With HSE06, we obtain for NiAgCu₃ (Imm2) (biaxially strained by -1.5% in the (001) plane) a density of states within about 0.2 eV of the Fermi energy of 0.278 states/eV per atom, an E_strained − E_unstrained of 2.414 meV per atom and an average in-plane stress (tensile positive) of -1.975 GPa.
With vdW-DF-C09, we obtain for CaCrF6 (R-3) a density of states within about 0.2 eV of the Fermi energy of 0.938 states/eV per atom, a spin polarization P close to the Fermi level of 100 % and a maximum site-projected spin moment of 1.820 μB.
Calculations on Sr₂Ru₄Ge₂AsP (Amm2) ((100) biaxial strain, ε∥ = +2%, ε⊥ = 0) with r²SCAN (remark: doubtful) yield a density of states within about 0.2 eV of the Fermi energy of 0.432 states/eV per atom.
With HSE06, we obtain for In₄NSb₃ (Amm2) a density of states within about 0.2 eV of the Fermi energy of 0.222 states/eV per atom.
With HISS, we obtain for Cu5Si (P-62m) (-3% uniaxial strain along [11-20]) a density of states within about 0.2 eV of the Fermi energy of 0.202 states/eV per atom, an E_strained − E_unstrained of 0.720 meV per atom and a uniaxial stress (tension positive) of -0.959 GPa.
With AM05, we obtain for MgNbNi₂ (P4/mmm) (remark: doubtful) a density of states within about 0.2 eV of the Fermi energy of 0.619 states/eV per atom and a mean Fermi velocity ⟨vF⟩ of 3.780 10⁵ m/s.
Calculations on CaPtLi2 (P4/mmm) with HSE06 yield a density of states within about 0.2 eV of the Fermi energy of 0.247 states/eV per atom, a Voigt–Reuss–Hill shear modulus of 20.16 GPa, a Hill-averaged Young's modulus of 51.36 GPa, a C11 of 74.53 GPa, a C12 of 47.26 GPa and a C13 of 16.69 GPa.
With HISS, we obtain for W₂Ta (Cmcm) a density of states within about 0.2 eV of the Fermi energy of 0.369 states/eV per atom.
Calculations on Cd₄SSe₂Te (C2/m) with r²SCAN yield a density of states within about 0.2 eV of the Fermi energy of 0.097 states/eV per atom.
With PBEsol, we obtain for Ta₄Au (I4/m) a density of states within about 0.2 eV of the Fermi energy of 0.854 states/eV per atom, a Voigt–Reuss–Hill shear modulus of 66.10 GPa, a Hill-averaged Young's modulus of 179.4 GPa, a C11 of 295.0 GPa, a C12 of 140.8 GPa and a C13 of 187.7 GPa.
Calculations on Mg₂ZrRh₄In (P4/mmm) with WC (remark: doubtful: the average over energy may be far from the value at the Fermi level itself, and can even change the other way) yield a density of states within about 0.2 eV of the Fermi energy of 0.230 states/eV per atom.
Calculations on rock-salt HgS (Fm3̄m) with LDA yield a density of states within about 0.2 eV of the Fermi energy of 0.443 states/eV per atom and a mean Fermi velocity ⟨vF⟩ of 6.105 10⁵ m/s.
Calculations on cubic Laves phase SrPd2 (Fd-3m) with LDA yield a density of states within about 0.2 eV of the Fermi energy of 0.455 states/eV per atom.
Calculations on SrAlF₆ (Fm3̄m) (biaxially strained by +2.4% in the (001) plane) with r²SCAN yield a density of states within about 0.2 eV of the Fermi energy of 1.735 states/eV per atom, an E_strained − E_unstrained of 8.368 meV per atom and an average in-plane stress (tensile positive) of 2.713 GPa.
With rev-vdW-DF2, we obtain for PbCdSn₂Sb₄ (I4̄) ((001) biaxial strain, ε∥ = +1.6%, ε⊥ = 0) a density of states within about 0.2 eV of the Fermi energy of 0.402 states/eV per atom.
Calculations on MnCo₃ (R3̄m) (constrained to the RuCo₃ lattice) with PBEsol (remark: doubtful) yield a density of states within about 0.2 eV of the Fermi energy of 1.605 states/eV per atom, a mean Fermi velocity ⟨vF⟩ of 2.672 10⁵ m/s, a spin polarization P close to the Fermi level of -31.71 % and a maximum site-projected spin moment of 1.655 μB. As measured, unstrained Co0.75Mn0.25 (alloy, Fm-3m) has an ordered moment of 0.6 μB (for Co, average moment).
With LDA, we obtain for ε1-Cu3Ge (Pmmn) a density of states within about 0.2 eV of the Fermi energy of 0.276 states/eV per atom.
Calculations on RuGe (R3̄m) with WC yield a density of states within about 0.2 eV of the Fermi energy of 1.252 states/eV per atom and a mean Fermi velocity ⟨vF⟩ of 2.793 10⁵ m/s.
Calculations on Al₄N₃P (P3m1) with MS1 yield a density of states within about 0.2 eV of the Fermi energy of 0.032 states/eV per atom.
Calculations on MgHfIrGa (F4̄3m) with SCAN yield a density of states within about 0.2 eV of the Fermi energy of 0.385 states/eV per atom and a mean Fermi velocity ⟨vF⟩ of 4.811 10⁵ m/s.
Calculations on CaCu3B (P-6m2) with OFR2 yield a density of states within about 0.2 eV of the Fermi energy of 0.422 states/eV per atom.
With r²SCAN, we obtain for Cu₂Zn₄AlSi (P6̄m2) a density of states within about 0.2 eV of the Fermi energy of 0.271 states/eV per atom.
With HSE06, we obtain for BaZn₃Al₄ (P4/mmm) (constrained to the CaZn₃Al₄ lattice) a density of states within about 0.2 eV of the Fermi energy of 0.304 states/eV per atom.
With HSE06, we obtain for TaCuSi₂ (P4/nmm) a density of states within about 0.2 eV of the Fermi energy of 0.149 states/eV per atom, a Voigt–Reuss–Hill shear modulus of 111.2 GPa, a Hill-averaged Young's modulus of 276.6 GPa, a C11 of 311.0 GPa, a C12 of 147.6 GPa and a C13 of 111.8 GPa.
With r²SCAN, we obtain for Mn₂N (P6₃/mmc) (P = 2 GPa) a density of states within about 0.2 eV of the Fermi energy of 0.818 states/eV per atom.
Calculations on NbTa3 (P4/mmm) (on the lattice of NbMo3) with LDA yield a density of states within about 0.2 eV of the Fermi energy of 1.172 states/eV per atom and a mean Fermi velocity ⟨vF⟩ of 5.952 10⁵ m/s.
Calculations on Li₂Mg (Cmcm) with PBEsol yield a density of states within about 0.2 eV of the Fermi energy of 0.484 states/eV per atom.
Calculations on AgSnF6 (P-1) with LAK yield a density of states within about 0.2 eV of the Fermi energy of 0.613 states/eV per atom.
With r²SCAN, we obtain for Fr₂WOCl₅ (I4mm) (remark: doubtful: the average over energy may be far from the value at the Fermi level itself, and can even change the other way) a density of states within about 0.2 eV of the Fermi energy of 0.516 states/eV per atom.
Calculations on MoIrGe (F-43m) with HISS+SOC yield a density of states within about 0.2 eV of the Fermi energy of 0.634 states/eV per atom and a mean Fermi velocity ⟨vF⟩ of 4.014 10⁵ m/s.
With PBEsol, we obtain for VNb₄ (R3̄m) a density of states within about 0.2 eV of the Fermi energy of 1.597 states/eV per atom, a Voigt–Reuss–Hill shear modulus of 28.63 GPa, a Hill-averaged Young's modulus of 81.62 GPa, a C11 of 219.8 GPa, a C12 of 156.6 GPa and a C13 of 171.7 GPa.
With PBEsol, we obtain for TiW₃ (P4/nmm) a density of states within about 0.2 eV of the Fermi energy of 0.968 states/eV per atom.